MnFe$_{2}$Pd$_{4}$Ni$_{5}$ (space group Pmm2), ε$_{biax}$ = +1% in the (001) plane / GGA-PBEsol / volume per atom 12.4 Å³/atom
ordered In$_{0.5}$Ga$_{0.5}$S (space group P6$_{3}$mc), ε$_{biax}$ = +1.5% in the (0001) plane / PET-MAD-S 1.6+D3(BJ) (machine-learned potential) / volume per atom 24.3 Å³/atom
TiFe$_{3}$O$_{6}$ (space group R3) / CHGNet 0.3.0 (machine-learned potential) / volume per atom 10.7 Å³/atom
L12 Pt$_{3}$Fe / GGA-PBE (remark: not the ground state) / volume per atom 15.0 Å³/atom [observed: volume 14.42 Å³/atom (diffraction)]